Formula  Space group  System  lab value  Functional  Remark  Result
CaMgAg2Au3  C2  -  -  DFT (r2SCAN)  -  compression modulus 89 GPa
monoclinic LaAg<sub>5</sub>Se<sub>4</sub>  C2/m, monoclinic  -  -  DFT (r2SCAN)  -  density 6.718 g cm⁻³; mean nearest-neighbour (NN) spacing 2.687 Å; a 8.638 Å; b lattice parameter 14.39 Å; length of lattice vector c 4.402 Å; conventional unit-cell parameter β 116.1 deg
monoclinic RhCuO<sub>3</sub>  C2/m, monoclinic  on the lattice of CoCuO3  -  hybrid DFT (HSE06)  -  calculated VBM–CBM gap 0.00 eV
trigonal Ni<sub>5</sub>Au<sub>3</sub>In<sub>4</sub>  P3m1, trigonal  -  -  DFT-LDA  -  density of states N(E) averaged over approximately E<sub>F</sub> ± 0.4 eV 0.651 states/eV per atom
Ti5SnSi2  I4/mcm  -  -  DFT (PBEsol)  -  mean atomic volume 16.2 Å³ per atom
tetragonal Mo<sub>3</sub>Cr<sub>2</sub>  P4/mmm, tetragonal  -1.2% uniaxial strain along [001]  -  PET-OMat-S (machine-learned potential)  -  strain energy per atom 2.264 meV atom⁻¹; uniaxial stress (tension positive) -4.308 GPa
orthorhombic GeCSi<sub>6</sub>  Cmm2, orthorhombic  -  -  DFT (r2SCAN)  -  a 3.683 Å; b lattice parameter 9.042 Å; length of lattice vector c 9.012 Å; density 2.801 g cm⁻³; mean nearest-neighbour (NN) spacing 2.139 Å
rhombohedral LiRhSi<sub>2</sub>O<sub>6</sub>  R3, rhombohedral  -  -  vdW-DF2  -  calculated VBM–CBM gap 2.65 eV
SrI2  R-3m  -  -  DFT-LDA  -  isotropic shear modulus μ (Hill approximation) 7.20 GPa; Hill Young's modulus E<sub>H</sub> 18.95 GPa; elastic constant C<sub>11</sub> 27.13 GPa; elastic constant C<sub>12</sub> 11.89 GPa; elastic constant C<sub>13</sub> 13.36 GPa
monoclinic MnCr<sub>2</sub>Co<sub>3</sub>  C2/m, monoclinic  -  -  DFT (PBEsol)  -  compression modulus 295 GPa
monoclinic Ca<sub>2</sub>ZnNSb  P2<sub>1</sub>/m, monoclinic  -  -  DFT (r2SCAN)  -  calculated smallest direct gap 1.090 eV
MgInSnAs  P4mm  -  -  TM  doubtful  avg. Fermi velocity v<sub>F</sub> 7.460 10⁵ m/s
CaIrO3-type Al2O3  Cmcm  at 1.5 GPa  Al2O3 (R-3c) at ambient pressure: band gap = 9.0 eV  DFT (PBEsol)  -  calculated smallest direct gap 4.538 eV
BiO2  C2/c  -  volume = 13.98 Å³/atom (diffraction)  PET-MAD-S 1.6 (machine-learned potential)  -  mean atomic volume 14.2 Å³ per atom
orthorhombic SrYCuS<sub>2</sub>Se  Cmcm, orthorhombic  -  -  PET-OMat-S (machine-learned potential)  without LO-TO splitting  highest phonon wavenumber at q = 0 (without LO–TO splitting) 274 cm-1
NiWO4  P2/c  +4.5% uniaxial strain along [010], other dimensions held  -  DFT (r2SCAN)  -  electron band mass 1.14 mₑ